Calculated properties

Within r²SCAN, a (010) slab of La2W3O12 [C2/c] is found to have a VBM depth below vacuum of 7.73 eV.
A (110) slab of PdAs3 [Im-3] was studied in RPA, on RPBE's structures, where its OH adsorption energy (RPA) equals 0.36 eV, its O adsorption energy (RPA) equals 0.71 eV and its E_ads(O) − E_ads(OH) (RPA) equals 0.36 eV.
Within HSE, Sr5Bi2Te2 [Cmcm] is found to have a theoretical smallest direct gap of 1.14 eV and a theoretical Eg (with SOC) of 0.82 eV.
A (103) slab of Mg2HfTe4 [P4122] was studied in r²SCAN+rVV10 (remark: perhaps lowered by a distortion), where its surface energy equals 0.53 J m-2.
Sc2Mg2Zr2Nb4CuAl9 [R-3m] was studied in GGA-PBEsol, where its mass density equals 4.81 g/cm^3, its E_compound − E_competing phases equals 56 meV/atom and its total DOS at the Fermi energy equals 0.60 per eV per atom.
Within GGA-PBEsol, LiMgCuAl [F-43m] is found to have a ΔHf of -0.19 eV/atom.
Within GGA-PBEsol, VMo [Pm-3m] is found to have a magnetization M of 0.00 Bohr magnetons per atom.
Li5Ga2C12 [P-3m1] was studied in r²SCAN+rVV10, where its average volume per atom equals 10.2 Å³/atom.
La2Co [I4/mcm] was studied in r²SCAN, where its average volume per atom equals 28.0 Å³/atom.
Within r²SCAN, a (111) slab of Ca4Ir7As6 [Im-3m] (remark: on (111), next to Ir) is found to have a r²SCAN barrier height Eb for dissociative chemisorption of gaseous CH4 of 0.71 eV, a kinetic barrier to dissociation of surface-bound CH4 with the r2SCAN meta-GGA of 0.91 eV and a DFT-r2SCAN transition-state energy for bond cleavage in CH4 of 0.71 eV.
SrLu2Hf4S12 [P-31m] was studied in r²SCAN, where its G equals 20 GPa and its modulus of elasticity equals 49 GPa.
Within r²SCAN+rVV10, a (201) slab of MgRhSb [Pnma] is found to have a work function of 4.00 eV.
Gd3Sb5O12 [I-43m] was studied in r²SCAN, where its mass density equals 6.55 g/cm^3, its E_compound − E_competing phases equals -43 meV/atom and its cohesion energy equals 5.31 eV/atom.
Dy2Pt2O7 [Fd-3m] was studied in r²SCAN, where its G equals 104 GPa and its modulus of elasticity equals 270 GPa.
Within r²SCAN, LaHf2NbC2N2 [R-3m] is found to have a weighted surface energy of the Wulff shape of 1.38 J m-2, an equilibrium morphology flatness of 1.08, an elongation of the equilibrium morphology of 1, a sphericity of the Wulff shape of 0.86 and a formation energy of a 5 nm nanoparticle of -1.152 eV/atom.
Mg32PtV7O40 [P2/m] was studied in r²SCAN+U (remark: the magnetic order is undecided), where its magnetization M equals 0.04 Bohr magnetons per atom.
KLa(O2)2 [C2/m] was studied in r²SCAN+rVV10, where its magnetization M equals 0.00 Bohr magnetons per atom.
A (01-12) slab of Rh2Sn3S3 [R-3] was studied in r²SCAN+rVV10 (remark: may be polar), where its surface energy equals 1.27 J m-2.
InGaHf2Se6 [P3m1] was studied in HSE, where its theoretical electronic band gap equals 1.06 eV.
Ac3GeTe2I [I4122] was studied in r²SCAN+rVV10, where its mass density equals 6.50 g/cm^3, its E_compound − E_competing phases equals 111 meV/atom and its cohesion energy equals 4.68 eV/atom.
Sr2MgSb2 [P42/mcm] was studied in HSE, where its theoretical smallest direct gap equals 0.83 eV.
Ga2TeSe [P63mc] (start: r²SCAN) was studied in G₀W₀@r²SCAN, where its minimum direct G0W0 band gap (r2SCAN starting point) equals 1.53 eV and its energy difference between the lowest direct and fundamental quasiparticle gaps (G₀W₀, r²SCAN starting point) equals 0.00 eV. Experiment gives GaTe0.5Se0.5 (alloy, monoclinic, C2/m) a band gap of 1.8 eV (nanostructure, photoluminescence).
cubic perovskite SrNbO3 [Pm-3m] was studied in r²SCAN+rVV10, where its bulk modulus K equals 194 GPa.
Na2La4Ge2Te3 [P-3m1] was studied in r²SCAN, where its G equals 26 GPa and its modulus of elasticity equals 66 GPa.